quadruple perovskite YFe4Cu3O12 (space group Im-3) was studied in PBEsol, where its density of states within about 0.4 eV of the Fermi level equals 0.634 states/eV per atom, its spin polarisation near the Fermi level equals -33.88 % and its largest spin moment on one atom equals 1.244 μB.
CaYSe2 (space group P4/mmm) was studied in r2SCAN, where its density of states within about 0.4 eV of the Fermi level equals 0.297 states/eV per atom.
Within HSE06, the Ni$_\text{Si}$ defect in hexagonal Hf5 Si3 (space group P6$_3$/mcm) (1 out of 12) is found to have a density of states within about 0.4 eV of the Fermi level of 0.409 states/eV per atom.
The V$_\text{Ba}^{0}$ defect (next to 2 Ag and 10 Zn) in orthorhombic Ag1 Ba2 Zn3 (space group Fmmm) (periodic cell with 24 atoms) was studied in HSE06, where its density of states within about 0.4 eV of the Fermi level equals 0.601 states/eV per atom.
The V$_\text{Au}^{0}$ defect in orthorhombic Au4 In5 Sn3 (space group Fmm2) (periodic cell with 24 atoms) was studied in TPSS (remark: doubtful), where its density of states within about 0.4 eV of the Fermi level equals 0.367 states/eV per atom.
The V$_\text{Ru}^{0}$ defect (next to 6 Al, 2 Nb and 6 Ru) in tetragonal Al5 Nb1 Ni1 Ru5 (space group I$\bar{4}$m2) (periodic cell with 24 atoms) was studied in PBEsol, where its density of states within about 0.4 eV of the Fermi level equals 0.392 states/eV per atom.
Within r2SCAN, fergusonite cerium orthoniobate is found to have a density of states within about 0.4 eV of the Fermi level of 0.669 states/eV per atom, a spin polarisation near the Fermi level of 88.82 % and a largest spin moment on one atom of 0.826 μB.
Within HSE06, the Mg$_\text{i}^{0}$ defect in rhombohedral Ba3 Mg8 Sr1 (space group R3m) (periodic cell with 48 atoms) is found to have a density of states within about 0.4 eV of the Fermi level of 0.715 states/eV per atom.
cubic Al4 Hf1 Sc1 (space group F$\bar{4}$3m) was studied in HSE06, where its density of states within about 0.4 eV of the Fermi level equals 0.297 states/eV per atom.
Within PBEsol, the Ga$_\text{Si}$ defect in hexagonal Si1 Sn3 Zr5 (space group P6$_3$/mcm) (1 out of 4) is found to have a density of states within about 0.4 eV of the Fermi level of 0.606 states/eV per atom.
Within r2SCAN, the Al$_\text{Ge}$ defect (5-fold site) in tetragonal Ca1 Ge3 Zn4 (space group P4/mmm) (1 out of 12) is found to have a density of states within about 0.4 eV of the Fermi level of 0.174 states/eV per atom.
Within PBEsol, the Pd$_\text{Ru}$ defect in cubic Mn1 Ru1 V1 Zn1 (space group F$\bar{4}$3m) (1 out of 8) (remark: doubtful) is found to have a density of states within about 0.4 eV of the Fermi level of 0.701 states/eV per atom, a spin polarisation near the Fermi level of -60.87 %, a net spin moment of the cell of 13.45 μB and a largest spin moment on one atom of 2.341 μB.
The Ag$_\text{Au}$ defect (site 2 of 3) in tetragonal Au4 Cu1 Si3 Sr2 (space group P$\bar{4}$m2) (1 out of 12) was studied in BLYP, where its density of states within about 0.4 eV of the Fermi level equals 0.350 states/eV per atom.
tetragonal Al1 Mo1 W2 (space group P4$_2$/mmc) was studied in HISS, where its density of states within about 0.4 eV of the Fermi level equals 0.311 states/eV per atom.
Within rev-vdW-DF2, hexagonal Ga1 In1 Pd2 Ti2 (space group P$\bar{6}$m2) is found to have a density of states within about 0.4 eV of the Fermi level of 0.732 states/eV per atom.
The Ge$_\text{Al}$ defect (14-fold site) in orthorhombic Al2 Cu1 Ir1 (space group Cmme) (1 out of 24) was studied in SOGGA11, where its density of states within about 0.4 eV of the Fermi level equals 0.147 states/eV per atom.
Within HSE12s, tetragonal dicobalt boride (Co$_2$B) (space group I4/mcm) (remark: doubtful: the cell isn't fully relaxed) is found to have a density of states within about 0.4 eV of the Fermi level of 0.215 states/eV per atom, a spin polarisation near the Fermi level of -15.77 % and a largest spin moment on one atom of 2.011 μB. Experimentally, Co2B (I4/mcm) has an ordered moment of 0.8 μB (tetragonal CuAl2-type, for Co).
Within SCAN+rVV10, monoclinic S2 Sc6 Te3 (space group C2) is found to have a density of states within about 0.4 eV of the Fermi level of 0.617 states/eV per atom.
Within HISS, the O$_\text{S}$ defect (site 2 of 2) in rhombohedral Ba1 Hf4 S8 (space group R$\bar{3}$m) (1 out of 16) is found to have a density of states within about 0.4 eV of the Fermi level of 0.276 states/eV per atom.
tetragonal Fe1 P1 Ta4 (space group P4/mcc) was studied in HSEsol, where its density of states within about 0.4 eV of the Fermi level equals 0.530 states/eV per atom.
Within r²SCAN+SOC, the I$_\text{Te}$ defect in trigonal Hf1 Se3 Te1 Ti1 (space group P3m1) (1 out of 4) is found to have a density of states within about 0.4 eV of the Fermi level of 0.430 states/eV per atom.
Ru substituting for Ta in 1T-TaS2 (space group P-3m1) (1 in 9) was studied in HSE06, where its density of states within about 0.4 eV of the Fermi level equals 0.315 states/eV per atom.
tetragonal Cu8 In3 Ni4 Sn1 (space group I4mm) was studied in r2SCAN, where its density of states within about 0.4 eV of the Fermi level equals 0.417 states/eV per atom and its energy of mixing from Cu2NiSn and Cu2NiIn in the P4/nmm structure equals -0.701 meV/atom.
The Bi$_\text{Sn}$ defect (next to 1 Ge and 3 Sn) in hexagonal Ge1 Si1 Sn2 (space group P6$_3$mc) (1 out of 16) was studied in r2SCAN, where its density of states within about 0.4 eV of the Fermi level equals 0.246 states/eV per atom.
Within HSEsol, the In$_\text{Sn}$ defect in tetragonal Bi2 Sn1 Zn1 (space group I$\bar{4}$2d) (1 out of 8) is found to have a density of states within about 0.4 eV of the Fermi level of 0.148 states/eV per atom.
The In$_\text{i}^{0}$ defect in tetragonal In1 La2 Rh4 Sn3 (space group P$\bar{4}$m2) (periodic cell with 30 atoms) was studied in PBEsol, where its density of states within about 0.4 eV of the Fermi level equals 0.602 states/eV per atom.
Ca substituting for Y (next to 1 Sc, 8 Y and 4 Zn) in Y2ScZn (space group P4mm) (1 in 16) was studied in r2SCAN, where its density of states within about 0.4 eV of the Fermi level equals 1.174 states/eV per atom.
trigonal diiron silicide (Fe$_2$Si) (space group P$\bar{3}$m1) was studied in HSE06, where its density of states within about 0.4 eV of the Fermi level equals 0.426 states/eV per atom, its spin polarisation near the Fermi level equals -48.37 % and its largest spin moment on one atom equals 3.101 μB.
tetragonal Sc2 Sn1 Zr1 (space group P4/mmm) was studied in HSE06, where its density of states within about 0.4 eV of the Fermi level equals 0.999 states/eV per atom.
Within BEEF-vdW, the K$_\text{La}$ defect (15-fold site) in orthorhombic Cu1 La3 (space group Pnma) (1 out of 24) is found to have a density of states within about 0.4 eV of the Fermi level of 1.413 states/eV per atom.
Within r²SCAN+rVV10, the V$_\text{As}^{0}$ defect in tetragonal As2 Au1 Ge1 (space group I$\bar{4}$2d) (periodic cell with 32 atoms) is found to have a density of states within about 0.4 eV of the Fermi level of 0.409 states/eV per atom.
Within HSE12, triclinic Mo1 Se8 Ta2 W1 (space group P1) (remark: doubtful: the cells may differ in a second way, such as a distortion that only some of them made, so their differences needn't come from the stated change) is found to have a density of states within about 0.4 eV of the Fermi level of 0.291 states/eV per atom.